According to rMS-RPBEl, Ru2Pt7 [P-31m, trigonal] has a volume per atom of 14.6 Å^3/atom.
At the MACE-MPA-0 (machine-learned potential) level, Ag3Te6BrCl2 [P1, triclinic] (at 1.5 GPa) (remark: doubtful) shows a volume per atom of 28.6 Å^3/atom.
According to DFT (PBEsol), Ir4Pd5 [I4/mmm] has a volume per atom of 14.6 Å^3/atom.
When CoF2 (P42/mnm) is measured, the volume is 11.69 Å³/atom (diffraction). At the DFT-LDA level, PdF2-type CoF2 (parallel spin configuration) shows a volume per atom of 9.7 Å^3/atom.
At the r2SCAN+D3(BJ) level, La2CAt2 [P-3m1, trigonal] shows a volume per atom of 32.9 Å^3/atom.
According to r2SCAN meta-GGA, LiNbO3-type ZnSnO3 (+3.6% uniaxial strain parallel to [1-100]) has a volume per atom of 11.4 Å^3/atom.
According to PET-MAD-S 1.6 (machine-learned potential), ZrCu3S4 [P-43m, cubic] has a volume per atom of 21.3 Å^3/atom.
At the r2SCAN meta-GGA level, SrO4 [C2/c, monoclinic] shows a volume per atom of 12.4 Å^3/atom.
At the r2SCAN meta-GGA level, Hf2P3 [Cmcm, orthorhombic] shows a volume per atom of 17.9 Å^3/atom.
According to optPBE-vdW, W3Mo4 [I4/mmm] has a volume per atom of 16.1 Å^3/atom.
According to r2SCAN+D3(BJ), Zr4GeSSe9 [Cm, monoclinic] has a volume per atom of 24.9 Å^3/atom.
At the DFT (PBEsol) level, SrWF6 [R-3m, rhombohedral] shows a volume per atom of 13.5 Å^3/atom.
At the r2SCAN meta-GGA level, Lu2Cu2SrPbS6 [Amm2, orthorhombic] (+0.75% uniaxial strain parallel to [100]) shows a volume per atom of 21.1 Å^3/atom.
According to GAM, MnNiAl2 [P4/mmm] has a volume per atom of 13.1 Å^3/atom.
At the r2SCAN meta-GGA level, V3Te2Se2 [C2/m, monoclinic] (collinear AFM, moments changing sign from one (010) plane to the next) shows a volume per atom of 22.1 Å^3/atom.
According to r2SCAN meta-GGA, ordered Sr0.5Ca0.5O [R-3m, rhombohedral] (biaxial ε∥ = +2%, (0001) plane) has a volume per atom of 16.0 Å^3/atom.